[GGA-PBE] copper gallium oxide (CuGaO2) (Cmmm), starting from Cmmm polymorph 1: cell length a = 7.718 Å, b lattice parameter = 8.627 Å, lattice parameter c = 3.126 Å, density ρ = 5.274 g/cm³, average distance from each atom to its closest neighbor = 1.938 Å, d_min(Cu–any atom) = 2.074 Å; vs experiment: CuGaO2 (R-3m): density 6.034 g/cm³ (X-ray)
[GGA-PBEsol] Y2CuO4 (I4/mmm), external pressure of 2 GPa: cell length a = 3.813 Å, lattice parameter c = 11.48 Å, density ρ = 6.075 g/cm³, average distance from each atom to its closest neighbor = 2.085 Å, shortest Cu–X distance (X in the first shell) = 1.906 Å, distance from copper to the furthest atom in its first coordination sphere = 1.906 Å; vs experiment: Y2CuO4 (I4/mmm) at ambient pressure: a = 3.86, c = 11.72 Å (powder, X-ray diffraction)
[GGA-PBEsol] ordered Mo0.5W0.5O3 (P4mm): cell length a = 5.304 Å, lattice parameter c = 3.963 Å, density ρ = 5.596 g/cm³, average distance from each atom to its closest neighbor = 1.817 Å, shortest Mo–X distance (X in the first shell) = 1.717 Å, distance from molybdenum to the furthest atom in its first coordination sphere = 1.891 Å
[r2SCAN+rVV10] AlBN2 (Pmm2), external pressure of 4.5 GPa: cell length a = 2.734 Å, b lattice parameter = 5.783 Å, lattice parameter c = 4.981 Å, density ρ = 2.775 g/cm³, average distance from each atom to its closest neighbor = 1.527 Å, shortest N–X distance (X in the first shell) = 1.403 Å